Computed values

WC predicts that Li2BaGeS3Se [Cm] has a hole mass (harmonic mean over directions) of 0.899 m_e.
DFT (PBEsol) predicts that Ge2SiN4 [I-42d] (uniaxial strain ∥ [001]: -2%) has a theoretical smallest direct gap of 2.656 eV.
DFT (PBEsol) predicts that Zr2B3 (zirconium boride) [Cmcm] (uniaxial strain ∥ [001]: +2%) has a volume of 11.5 Å³/atom.
DFT (PBEsol) predicts that BaMoPO6 [P312] has a shear modulus (Hill average) of 44.33 GPa, a Young's modulus (Hill average) of 117.9 GPa, an elastic constant C11 of 252.3 GPa, an elastic constant C12 of 140.9 GPa, an elastic constant C13 of 55.30 GPa and an elastic constant C33 of 129.2 GPa.
DFT (r2SCAN) predicts that Cs2PbCrCl6 (cesium lead chromium chloride) [Fm-3m] (spin polarisation off) has a density of states within about 0.4 eV of the Fermi level of 0.830 states/eV per atom and an energy relative to the ferromagnetic start of 2967 meV per Cr atom.
As measured, Al2Cu (I4/mcm) has a formation enthalpy of -9.75 kcal/mol (298 K). hybrid DFT (HSE06) predicts that the Al-Cu compound Al2Cu [I4/mmm] has an energy of formation of -0.09 eV/atom.
BLYP+D3 gives K3Rb3H4Br2 [C2] a theoretical band gap of 3.65 eV.
In experiments on BiSe (Fm-3m), the volume is 26.87 Å³/atom (diffraction). rVV10 gives nevskite (bismuth monoselenide) [P-3m1] a volume of 31.1 Å³/atom.
PET-OMat-S (machine-learned potential) predicts that the W-Cr-Pt compound WCrPt6 [Pmm2] has a shear modulus (Hill average) of 79.57 GPa, a Young's modulus (Hill average) of 215.6 GPa, a highest zone-centre vibration of the computed cell of 206.3 cm⁻¹, a Poisson's ratio (Hill average) of 0.355, a longitudinal speed of sound in a polycrystal of 4.298 km/s and a transverse speed of sound in a polycrystal of 2.038 km/s.
hybrid DFT (HSE06) gives Cu2CdSiSe2Te2 [C2] (uniaxial strain ∥ [001]: -3%) a volume of 25.2 Å³/atom.
DFT (PBEsol) predicts that ZnGa2SnO6 (zinc gallium tin oxide) [R3] (+3% uniaxial deformation along [11-20], cell otherwise fixed) has an energy relative to the unstrained cell of 8.918 meV/atom and a uniaxial stress, positive in tension of 9.180 GPa.
DFT (PBEsol) predicts that the Ta-Cr-Mn compound Ta2CrMn3 [R-3m] (120° spin structure) (remark: doubtful) has a density of states within about 0.2 eV of the Fermi level of 1.740 states/eV per atom.